First-principles data

In the lab, KVO3 (Pbcm) shows a band gap of 3.1 eV (powder, 295 K, diffuse reflectance). r2SCAN0 gives KVO3 (Pbcm, #57) a calculated VBM–CBM gap of 5.9 eV.

In experiments on BaMoO4 (I41/a), the optical gap is 4.47 eV (scheelite, powder, ball-milled 30 min at 850 rpm, crystallite size 27 nm, UV-Vis absorption). G0W0@HSE06 gives scheelite-type BaMoO4 (I41/a) (on the r2SCAN structure) a calculated VBM–CBM gap of 7.0 eV.

Experimentally, Pb2NbO2(SeO3)2Cl (monoclinic) has a band gap of 3.67 eV. HSEsol gives Pb2NbO2(SeO3)2Cl (P21) a calculated VBM–CBM gap of 3.6 eV.

As measured, CsHoZnTe3 (Cmcm) has a band gap of 2.12 eV (approximate value). HSE06 hybrid DFT gives CsHoZnTe3 (Cmcm, #63) (remark: 4f levels left out) a calculated VBM–CBM gap of 2.2 eV.